Pt₂CoRuSi₈ (P2/m) was studied in PET-OMat-S (machine-learned potential), where its shear modulus (Hill average) equals 34.47 GPa and its Young's modulus (Hill average) equals 96.04 GPa. Cd₃Mn₃O₈ (C2/m) (+0.75% uniaxial deformation along [010]) was studied in DFT (PBEsol), where its net moment equals 0.7 μB per atom. Within DFT (PBEsol), CrNbGe (P6̄2m) (+4.5% uniaxial deformation along [0001]) is found to have a lattice constant a of 6.591 Å, a lattice constant c of 3.473 Å, a density of 8.294 g/cm³, a mean distance to the nearest neighbour of 2.507 Å, a shortest distance from Cr to its first shell of neighbours of 2.404 Å and a longest distance from Cr to its first shell of neighbours of 2.931 Å. TaWSe₃Te (P3m1) was studied in r2SCAN+rVV10, where its density of states within about 0.2 eV of the Fermi level equals 0.489 states/eV per atom. Within DFT (PBEsol), Li2FeNiO4 (I-4m2) (+0.8% biaxial strain in the (110) plane) is found to have a lattice constant a of 4.014 Å, a lattice constant c of 8.187 Å, a density of 4.846 g/cm³, a mean distance to the nearest neighbour of 1.919 Å, a shortest distance from Li to its first shell of neighbours of 2.012 Å and a longest distance from Li to its first shell of neighbours of 2.226 Å. Within DFT (PBEsol), a freestanding sheet of TeMoO₆ (+3% in-plane biaxial strain) is found to have a mean distance to the nearest neighbour of 1.824 Å and a height between the outermost atoms of 6.173 Å. A freestanding sheet of Al₂SeS (-2% in-plane biaxial strain) was studied in DFT (PBE), where its lowest optical phonon at the zone centre (negative if imaginary) equals 69.73 cm⁻¹. A sheet of PbZrBr6 (+3% biaxial strain in its plane) was studied in HSE06@PBE, where its calculated smallest direct gap equals 4.130 eV. CdAu₂Y (Fm3̄m) was studied in MACE-MPA-0 (machine-learned potential), where its energy of formation equals -0.7 eV per atom. Within DFT (PBE), gamma-tungsten trioxide (+2% uniaxial deformation along [100]) is found to have a lattice constant a of 7.887 Å, a lattice constant b of 7.541 Å, a lattice constant c of 7.765 Å, a density of 6.668 g/cm³, a mean distance to the nearest neighbour of 1.820 Å and a shortest distance from O to its first shell of neighbours of 1.786 Å. Experiment gives WO3 (monoclinic, P21/c) a = 7.297, b = 7.528, c = 7.68 Å (powder, P21/n setting, XRD Rietveld refinement, on the paper's own axes). Experiment gives unstrained WO3 (P21/c) a density of 7.16 g/cm³ (crystalline, approximate). Within DFT (PBEsol), Sn2GeSiO8 (I-4) (+1.6% biaxial strain in the (110) plane, other dimensions held) is found to have a mean distance to the nearest neighbour of 1.795 Å, a shortest distance from Sn to its first shell of neighbours of 2.071 Å and a longest distance from Sn to its first shell of neighbours of 2.311 Å. Within DFT (PBEsol), vacancy-ordered double perovskite cesium hexachlorostannate (Fm3̄m) is found to have a lattice constant a of 10.34 Å, a density of 3.586 g/cm³, a mean distance to the nearest neighbour of 2.719 Å, a shortest distance from Sn to its first shell of neighbours of 2.451 Å and a longest distance from Sn to its first shell of neighbours of 2.451 Å. In the lab, it shows a = 10.382 Å. CsLiCrO4 (F-43m) was studied in DFT (PBEsol), where its lowest optical phonon at the zone centre (negative if imaginary) equals -58.72 cm⁻¹. Within DFT (PBE), CuAl (R3̄m) (constrained to the PtCu lattice) is found to have a mean distance to the nearest neighbour of 2.616 Å and a mean distance from the Al site to its 12 nearest neighbours of 2.747 Å. Within DFT (PBE), NbVC₂ (P6̄m2) is found to have a lowest optical phonon at the zone centre (negative if imaginary) of 184.9 cm⁻¹. SnGe₃Te₄ (Cm) (ε_biax = -1.2% in the (001) plane) was studied in SCAN (remark: doubtful), where its mean electron mass equals 0.19 electron masses. Within SCAN, AlSb (aluminum antimonide) (remark: without LO-TO splitting) is found to have a top optical phonon of 321 cm⁻¹. Measurements on it find a highest zone-centre phonon of 319 cm⁻¹ (infrared reststrahlen reflectivity). ZnHgS₂ (P6₃mc) (constrained to the HgZnSe₂ lattice) was studied in hybrid DFT (HSE06), where its calculated band gap equals 0.8 eV. gamma-zirconium monohydride (12 GPa) was studied in DFT (PBEsol), where its density of states within about 0.2 eV of the Fermi level equals 0.497 states/eV per atom and its mean Fermi velocity equals 3.988 10⁵ m/s. SnGeS₂ (Pmn2₁) was studied in DFT-LDA, where its hole mass (harmonic mean over directions) equals 0.310 m_e. polar orthorhombic zirconia was studied in RPBE (remark: doubtful: it includes the strain energy of another functional's geometry), where its energy relative to the fluorite structure equals -59.45 meV/atom. Within PET-OMat-S (machine-learned potential), BiLiCs₂Cl₆ (P4/mmm) is found to have a volume of 33 Å³ per atom. A sheet of ZnSnCl6 (on the lattice of ZnGeCl6) was studied in DFT (PBEsol), where its mean distance to the nearest neighbour equals 2.433 Å, its height between the outermost atoms equals 2.845 Å and its mean distance from the Sn site to its 6 nearest neighbours equals 2.442 Å. Hf₄Co₄Si₇ (I4/mmm) (ε_biax = -2% in the (001) plane) was studied in DFT (PBE), where its strain normal to the (001) plane equals 1.062 %.